TM run on ordered Sr0.75Ca0.25ZrO3 (space group P-42m, #111) finished: volume = 13.8 Å³ per atom
DFT (PBEsol) run on Tl3InCu2Cl4Br4 (space group Amm2, #38) finished: volume = 25.6 Å³ per atom
PET-OMat-S (machine-learned potential) run on CuGaOS (space group P2_1/c, #14) finished: volume = 17.4 Å³ per atom
r2SCAN meta-GGA run on HfZrCN (space group I-4m2, #119) finished: volume = 12.3 Å³ per atom
PET-OMat-S (machine-learned potential) run on ordered KSbS0.5Te1.5 (space group P1, #1) finished: volume = 39.7 Å³ per atom
DFT (PBEsol) run on Nb3Ni2 (space group I4/mmm, #139) finished: volume = 14.8 Å³ per atom
PET-MAD-S 1.6 (machine-learned potential) run on RhAu3Cu4 (space group C2/m, #12) finished: volume = 14.1 Å³ per atom
r2SCAN meta-GGA run on Sc2Ti2Sn2O (space group I4/mmm) finished: volume = 18.4 Å³ per atom
r2SCAN meta-GGA run on RbCuZnS2 (space group Cmme, #67) finished: volume = 23.2 Å³ per atom
SevenNet-l3i5+D3(BJ) (machine-learned potential) run on Cs2NaLaBr4Cl2 (space group I4/mmm, #139) finished: volume = 36.6 Å³ per atom
r2SCAN+D3(BJ) run on ZrTiAg8 (space group C2/m) finished: volume = 17.2 Å³ per atom
r2SCAN meta-GGA run on Mo4AsP3 (space group Pm) finished: volume = 15.0 Å³ per atom
PET-MAD-S 1.6 (machine-learned potential) run on BeCu2SnS4 (space group C2) finished: volume = 18.4 Å³ per atom
PET-OMAD-S (machine-learned potential) run on TlInF3 (space group I4/mmm, #139) finished: volume = 18.5 Å³ per atom
PET-OMat-S (machine-learned potential) run on orthorhombic KCNS finished: volume = 22.3 Å³ per atom [experiment: volume 20.93 Å³/atom (diffraction)]
OFR2 run on CaVCrB6 (space group Imm2, #44) finished: volume = 9.4 Å³ per atom
DFT (PBEsol) run on Ga3AlBAs5 (space group Imm2) finished: volume = 20.7 Å³ per atom
r2SCAN meta-GGA run on PbBrI (space group Pnma, #62) finished: volume = 36.0 Å³ per atom
HSE06+D3 run on ZrSn2SSe5 (space group Cm, #8) finished: volume = 26.3 Å³ per atom
r2SCAN meta-GGA run on Li2TlAsSe4 (space group I-42m, #121) finished: volume = 25.7 Å³ per atom
PET-OMat-S (machine-learned potential) run on Mn5FeCo6 (space group Cmmm) finished: volume = 11.6 Å³ per atom
r2SCAN meta-GGA run on Y2Pd6B (space group R-3m, #166) finished: volume = 16.2 Å³ per atom
r2SCAN meta-GGA run on La4BiSbAsTe (space group P-1, #2) finished: volume = 33.9 Å³ per atom
HSE06+D3(BJ) run on AlGa5Te6 (space group Cm, #8) finished: volume = 28.9 Å³ per atom